Calculated properties

Within r2SCAN+U, WTaO<sub>5</sub> (P2<sub>1</sub>/m) is found to have a formation energy from the elements of -2.61 eV atom⁻¹.
Within DFT-r2SCAN, Th2OsGa (Fm-3m) is found to have a total magnetic moment per atom of 0.00 μB per atom.
MoZr<sub>2</sub>O<sub>7</sub> (P-1) was studied in r2SCAN+rVV10, where its formation energy from the elements equals -3.08 eV atom⁻¹.
YGeRuO<sub>6</sub> (P-31c) (transition: Néel) was studied in r2SCAN fit to orders, where its Weiss constant from a fit to ordered spin states equals -182 K.
Within DFT-r2SCAN, PdNiSi (P-62m) is found to have an average volume per atom of 12.4 A^3/atom.
Within r2SCAN+rVV10, TaSc<sub>2</sub>S<sub>5</sub> (P-3) is found to have a mass per unit volume of 4.35 g/cm³, a formation energy ΔE<sub>cp</sub> relative to the most competing phases of 75 meV atom⁻¹, a cohesive energy of the solid of 5.78 eV atom⁻¹ and an electronic density of states at the Fermi level N(E<sub>F</sub>) of 0.38 per eV per atom.
Sn<sub>2</sub>In<sub>2</sub>O<sub>5</sub> (P-3m1) was studied in r2SCAN+rVV10, where its total magnetic moment per atom equals 0.00 μB per atom.
Within DFT-r2SCAN, Bi<sub>3</sub>RhCa<sub>3</sub> (C2/m) is found to have a formation energy from the elements of -0.76 eV atom⁻¹.
Within DFT-r2SCAN, the (101) surface plane of PtIrMn<sub>2</sub> (P4/mmm) is found to have a surface formation energy of 2.35 J m-2.
Zr3TiB8 (P6/mmm) was studied in DFT-r2SCAN, where its modulus of rigidity (G) equals 242 GPa and its E equals 548 GPa.
hafnium(IV) nitride (Pnma) was studied in DFT-r2SCAN, where its mass per unit volume equals 11.60 g/cm³ and its cohesive energy of the solid equals 7.34 eV atom⁻¹. Experimentally, Hf3N4 (cubic (c-Hf3N4), I-43d) has a density of 13.06 g/cm³.
Within r2SCAN+U, CoFe2In3GaO10 (R3m) is found to have a modulus of rigidity (G) of 68 GPa and an E of 182 GPa.
Au2ZrTiO5 (P-1) was studied in r2SCAN+U, where its average volume per atom equals 13.9 A^3/atom.
MnGeS<sub>3</sub> (P-4) was studied in r2SCAN+rVV10, where its average volume per atom equals 22.6 A^3/atom.
Fe<sub>3</sub>Ti<sub>5</sub>C (P4/mmm) was studied in derived from PBEsol and from the RPA on formation and cohesion (on r2SCAN's orbitals), where its abs(ΔE<sub>f</sub>(RPA) − ΔE<sub>f</sub>(DFT)) equals 0.06 eV atom⁻¹.
Within DFT-r2SCAN, Zr6Ti12O (R-3m) is found to have a mass per unit volume of 5.37 g/cm³, a formation energy ΔE<sub>cp</sub> relative to the most competing phases of 70 meV atom⁻¹, a cohesive energy of the solid of 5.16 eV atom⁻¹ and an electronic density of states at the Fermi level N(E<sub>F</sub>) of 0.88 per eV per atom.
VOSe (P1) was studied in r2SCAN+rVV10, where its mass per unit volume equals 5.13 g/cm³, its formation energy ΔE<sub>cp</sub> relative to the most competing phases equals 90 meV atom⁻¹, its cohesive energy of the solid equals 5.20 eV atom⁻¹ and its electronic density of states at the Fermi level N(E<sub>F</sub>) equals 0.25 per eV per atom.
Within G0W0 from HSE06 with spin-orbit coupling, SrGe<sub>6</sub> (R-3m) (start: HSE06) is found to have a class margin from G₀W₀ quasiparticle energies of 0.07 eV, a signed inversion gap at the G0W0 level (negative when bands are inverted) of -0.07 eV and a lasting inversion energy from one-shot GW of -0.07 eV.
Within r2SCAN+U+rVV10, CuO (Pbcm) is found to have a modulus of rigidity (G) of 55 GPa and an E of 143 GPa. When CuO (C2/c) is measured, the shear modulus is 47 GPa (polycrystal, measured elastic data extrapolated to full density) and the Young's modulus is 125 GPa (polycrystal, measured elastic data extrapolated to full density).
Within r2SCAN+D4, Bi<sub>2</sub>Se<sub>5</sub> (Pmmn) is found to have a formation energy from the elements of -0.21 eV atom⁻¹.
ZnNi<sub>7</sub>Mn<sub>4</sub> (P4/mmm) was studied in DFT-r2SCAN, where its maximum local magnetic moment equals 3.64 Bohr magnetons, its saturation magnetisation μ_0M_s equals 0.49 T, its absolute spin polarisation at the Fermi level equals 37 % and its min(E<sub>non</sub>-FM) − E<sub>FM</sub> equals -68 meV per magnetic atom.
SnZn<sub>2</sub>GeP<sub>4</sub> (I-4) was studied in DFT-HSE06, where its computed E<sub>g</sub> equals 1.88 eV.
Within DFT-r2SCAN, the (111) surface of Ta6ReAu (Pm-3) is found to have a surface formation energy of 2.81 J m-2.
Within DFT-r2SCAN, MnVC (Pmn2<sub>1</sub>) is found to have a formation energy from the elements of -0.28 eV atom⁻¹.